{"compound": "monoclinic Fe2CoPt", "space_group": "P2/m", "method": "PET-OMat-S (machine-learned potential)", "shear modulus (Hill average) [GPa]": 70.00, "Young's modulus (Hill average) [GPa]": 183.0, "Poisson's ratio (Hill average)": 0.307, "longitudinal speed of sound in a polycrystal [km/s]": 4.595, "transverse speed of sound in a polycrystal [km/s]": 2.423, "elastic Debye temperature [K]": 345.4}
{"compound": "rhombohedral CsMgCl3", "space_group": "R-3m", "method": "MACE-MPA-0 (machine-learned potential)", "shear modulus (Hill average) [GPa]": 10.72, "Young's modulus (Hill average) [GPa]": 27.18, "elastic constant C11 [GPa]": 31.93, "elastic constant C12 [GPa]": 11.26, "elastic constant C13 [GPa]": 10.43, "elastic constant C33 [GPa]": 50.22}
{"compound": "rhombohedral In3AlO6", "space_group": "R3", "method": "SevenNet-l3i5 (machine-learned potential)", "shear modulus (Hill average) [GPa]": 71.55, "Young's modulus (Hill average) [GPa]": 187.4, "elastic constant C11 [GPa]": 293.9, "elastic constant C12 [GPa]": 143.6, "elastic constant C13 [GPa]": 99.94, "elastic constant C33 [GPa]": 227.6}
{"compound": "trigonal CdHgSeTe", "space_group": "P3m1", "method": "Stillinger-Weber (force field)", "shear modulus (Hill average) [GPa]": 20.36, "Young's modulus (Hill average) [GPa]": 53.35, "elastic constant C11 [GPa]": 74.37, "elastic constant C12 [GPa]": 33.23, "elastic constant C13 [GPa]": 31.48, "elastic constant C33 [GPa]": 80.97}
{"compound": "trigonal InGa4AlAs6", "space_group": "P3m1", "method": "GFN1-xTB (tight binding)", "shear modulus (Hill average) [GPa]": 25.60, "Young's modulus (Hill average) [GPa]": 67.21, "elastic constant C11 [GPa]": 96.66, "elastic constant C12 [GPa]": 44.41, "elastic constant C13 [GPa]": 33.17, "elastic constant C33 [GPa]": 124.8}
{"compound": "WMo", "space_group": "Cmmm", "method": "PET-MAD-S 1.6 (machine-learned potential)", "shear modulus (Hill average) [GPa]": 111.3, "Young's modulus (Hill average) [GPa]": 285.1, "energy relative to the CsCl type structure [meV/atom]": -10.04, "Poisson's ratio (Hill average)": 0.281, "longitudinal speed of sound in a polycrystal [km/s]": 4.995, "transverse speed of sound in a polycrystal [km/s]": 2.756}
{"compound": "trigonal In5GaN6", "space_group": "P31m", "method": "r2SCAN", "shear modulus (Hill average) [GPa]": 63.43, "Young's modulus (Hill average) [GPa]": 166.5, "elastic constant C11 [GPa]": 240.0, "elastic constant C12 [GPa]": 113.6, "elastic constant C13 [GPa]": 93.79}
{"compound": "monoclinic wolframite ScNbO4", "method": "MACE-MPA-0 (machine-learned potential)", "shear modulus (Hill average) [GPa]": 61.44, "Young's modulus (Hill average) [GPa]": 163.0, "Poisson's ratio (Hill average)": 0.326, "longitudinal speed of sound in a polycrystal [km/s]": 7.174, "transverse speed of sound in a polycrystal [km/s]": 3.643, "elastic Debye temperature [K]": 530.0}
{"compound": "tetragonal Sc2O2Se", "space_group": "I4/mmm", "method": "PBEsol", "shear modulus (Hill average) [GPa]": 36.97, "Young's modulus (Hill average) [GPa]": 99.33, "elastic constant C11 [GPa]": 240.1, "elastic constant C12 [GPa]": 63.96, "elastic constant C13 [GPa]": 42.96}
{"compound": "hexagonal GdAu2", "space_group": "P6/mmm", "system": "at 3 GPa", "method": "MACE-MPA-0 (machine-learned potential)", "shear modulus (Hill average) [GPa]": 24.68, "Young's modulus (Hill average) [GPa]": 68.10, "elastic constant C11 [GPa]": 173.6, "elastic constant C12 [GPa]": 135.8, "elastic constant C13 [GPa]": 68.62, "elastic constant C33 [GPa]": 82.32}
{"compound": "AlScTa2O8", "space_group": "P2", "method": "SevenNet-l3i5+D3(BJ) (machine-learned potential)", "shear modulus (Hill average) [GPa]": 78.05, "Young's modulus (Hill average) [GPa]": 206.7, "Poisson's ratio (Hill average)": 0.324, "longitudinal speed of sound in a polycrystal [km/s]": 6.504, "transverse speed of sound in a polycrystal [km/s]": 3.318, "elastic Debye temperature [K]": 498.2}
{"compound": "tetragonal Li2PbAl", "space_group": "P4/mmm", "method": "PET-OMAD-S (machine-learned potential)", "shear modulus (Hill average) [GPa]": 18.43, "Young's modulus (Hill average) [GPa]": 47.08, "elastic constant C11 [GPa]": 68.10, "elastic constant C12 [GPa]": 6.29, "elastic constant C13 [GPa]": 29.23, "elastic constant C33 [GPa]": 52.76}
{"compound": "orthorhombic Hf2SiGeO8", "space_group": "Pmmm", "method": "MACE-MPA-0 (machine-learned potential)", "shear modulus (Hill average) [GPa]": 105.0, "Young's modulus (Hill average) [GPa]": 269.2, "Poisson's ratio (Hill average)": 0.282, "longitudinal speed of sound in a polycrystal [km/s]": 6.821, "transverse speed of sound in a polycrystal [km/s]": 3.758, "elastic Debye temperature [K]": 562.3}
{"compound": "monoclinic Ge6SSe3Te2", "space_group": "Cm", "method": "MACE-MPA-0 (machine-learned potential)", "shear modulus (Hill average) [GPa]": 13.96, "Young's modulus (Hill average) [GPa]": 36.57, "Poisson's ratio (Hill average)": 0.310, "longitudinal speed of sound in a polycrystal [km/s]": 3.076, "transverse speed of sound in a polycrystal [km/s]": 1.615, "elastic Debye temperature [K]": 184.3}
{"compound": "B1 LaP", "method": "PBEsol", "shear modulus (Hill average) [GPa]": 46.43, "Young's modulus (Hill average) [GPa]": 116.2, "elastic constant C11 [GPa]": 180.8, "elastic constant C12 [GPa]": 26.40, "elastic constant C44 [GPa]": 32.61, "Poisson's ratio (Hill average)": 0.251}
{"compound": "Al3P2As", "space_group": "P3m1", "method": "PET-OMAD-S (machine-learned potential)", "shear modulus (Hill average) [GPa]": 39.93, "Young's modulus (Hill average) [GPa]": 102.3, "elastic constant C11 [GPa]": 140.0, "elastic constant C12 [GPa]": 52.58, "elastic constant C13 [GPa]": 42.41, "elastic constant C33 [GPa]": 147.5}
{"compound": "orthorhombic HfGeO4", "space_group": "Cmmm", "method": "SevenNet-l3i5 (machine-learned potential)", "shear modulus (Hill average) [GPa]": 107.5, "Young's modulus (Hill average) [GPa]": 275.6, "Poisson's ratio (Hill average)": 0.282, "longitudinal speed of sound in a polycrystal [km/s]": 6.748, "transverse speed of sound in a polycrystal [km/s]": 3.720, "elastic Debye temperature [K]": 551.3}
{"compound": "tetragonal Fe2PtNi9", "space_group": "P4/mmm", "method": "PET-OMat-S (machine-learned potential)", "shear modulus (Hill average) [GPa]": 91.03, "Young's modulus (Hill average) [GPa]": 234.8, "elastic constant C11 [GPa]": 259.9, "elastic constant C12 [GPa]": 149.2, "elastic constant C13 [GPa]": 149.0, "elastic constant C33 [GPa]": 262.2}
{"compound": "spinel MgFe2O4", "method": "CHGNet 0.3.0 (machine-learned potential)", "remark": "not the ground state", "shear modulus (Hill average) [GPa]": 42.63, "Young's modulus (Hill average) [GPa]": 113.2, "elastic constant C11 [GPa]": 148.1, "elastic constant C12 [GPa]": 90.12, "elastic constant C44 [GPa]": 55.22, "Poisson's ratio (Hill average)": 0.328, "lab value": "MgFe2O4 (alloy, Fd-3m): shear modulus = 80.1 GPa (ultrasonics at 300 MPa)"}
{"compound": "tetragonal Cs2NiO2", "space_group": "I4/mmm", "method": "PBEsol", "shear modulus (Hill average) [GPa]": 10.11, "Young's modulus (Hill average) [GPa]": 26.84, "elastic constant C11 [GPa]": 34.47, "elastic constant C12 [GPa]": 19.43, "elastic constant C13 [GPa]": 18.54, "elastic constant C33 [GPa]": 54.92}
{"compound": "orthorhombic Ga3AsSb2", "space_group": "Imm2", "system": "on the lattice of In3AsSb2", "method": "PBEsol", "shear modulus (Hill average) [GPa]": 23.68, "Young's modulus (Hill average) [GPa]": 49.21, "Poisson's ratio (Hill average)": 0.039, "longitudinal speed of sound in a polycrystal [km/s]": 3.310, "transverse speed of sound in a polycrystal [km/s]": 2.293, "elastic Debye temperature [K]": 232.8}
{"compound": "monoclinic Li2MgGeO4", "space_group": "C2/m", "method": "SevenNet-l3i5 (machine-learned potential)", "shear modulus (Hill average) [GPa]": 54.44, "Young's modulus (Hill average) [GPa]": 140.2}
{"compound": "TiAl3N4", "space_group": "P-43m", "method": "PET-MAD-S 1.6 (machine-learned potential)", "shear modulus (Hill average) [GPa]": 118.5, "Young's modulus (Hill average) [GPa]": 296.7, "elastic constant C11 [GPa]": 304.6, "elastic constant C12 [GPa]": 146.6, "elastic constant C44 [GPa]": 155.5}
{"compound": "Be3ZnS2Te2", "space_group": "R3m", "method": "MACE-MPA-0 (machine-learned potential)", "shear modulus (Hill average) [GPa]": 33.97, "Young's modulus (Hill average) [GPa]": 86.77, "elastic constant C11 [GPa]": 112.2, "elastic constant C12 [GPa]": 44.27, "elastic constant C13 [GPa]": 34.36, "elastic constant C33 [GPa]": 134.6}
{"compound": "rock-salt InN", "space_group": "Fm-3m", "method": "r2SCAN", "shear modulus (Hill average) [GPa]": 109.1, "Young's modulus (Hill average) [GPa]": 273.6, "elastic constant C11 [GPa]": 292.4, "elastic constant C12 [GPa]": 132.2, "elastic constant C44 [GPa]": 134.2}
{"compound": "orthorhombic TiMoN2", "space_group": "Pmm2", "method": "MACE-MPA-0 (machine-learned potential)", "shear modulus (Hill average) [GPa]": 147.7, "Young's modulus (Hill average) [GPa]": 391.9, "Poisson's ratio (Hill average)": 0.327, "longitudinal speed of sound in a polycrystal [km/s]": 8.890, "transverse speed of sound in a polycrystal [km/s]": 4.510, "elastic Debye temperature [K]": 702.7}
{"compound": "wurtzite AlAs", "space_group": "P63mc", "method": "PBEsol", "shear modulus (Hill average) [GPa]": 38.20, "Young's modulus (Hill average) [GPa]": 97.44, "elastic constant C11 [GPa]": 128.6, "elastic constant C12 [GPa]": 50.40, "elastic constant C13 [GPa]": 36.34, "lab value": "AlAs (F-43m): shear modulus = 42.4 GPa, Young's modulus = 116 GPa"}
{"compound": "triclinic HfTiSi2N4O2", "space_group": "P1", "method": "SevenNet-l3i5+D3(BJ) (machine-learned potential)", "shear modulus (Hill average) [GPa]": 58.67, "Young's modulus (Hill average) [GPa]": 147.5}
{"compound": "hexagonal CaCdGeP2", "space_group": "P63mc", "method": "SevenNet-l3i5 (machine-learned potential)", "shear modulus (Hill average) [GPa]": 13.87, "Young's modulus (Hill average) [GPa]": 37.37, "elastic constant C11 [GPa]": 60.25, "elastic constant C12 [GPa]": 30.52, "elastic constant C13 [GPa]": 26.33, "elastic constant C33 [GPa]": 80.75}
{"compound": "orthorhombic TaNbN2", "space_group": "Pmm2", "method": "PET-OMat-S (machine-learned potential)", "shear modulus (Hill average) [GPa]": 219.5, "Young's modulus (Hill average) [GPa]": 539.5, "Poisson's ratio (Hill average)": 0.229, "longitudinal speed of sound in a polycrystal [km/s]": 7.412, "transverse speed of sound in a polycrystal [km/s]": 4.397, "elastic Debye temperature [K]": 651.1}
{"compound": "orthorhombic SnSi4Ge5", "space_group": "Imm2", "method": "GFN1-xTB (tight binding)", "shear modulus (Hill average) [GPa]": 35.57, "Young's modulus (Hill average) [GPa]": 92.13, "Poisson's ratio (Hill average)": 0.295, "Vickers hardness (empirical estimate) [GPa]": 5.371, "longitudinal speed of sound in a polycrystal [km/s]": 5.444}
{"compound": "wurtzite CdO", "method": "PET-OMAD-S (machine-learned potential)", "shear modulus (Hill average) [GPa]": 13.03, "Young's modulus (Hill average) [GPa]": 37.48, "elastic constant C11 [GPa]": 129.9, "elastic constant C12 [GPa]": 102.9, "elastic constant C13 [GPa]": 93.01, "elastic constant C33 [GPa]": 101.7}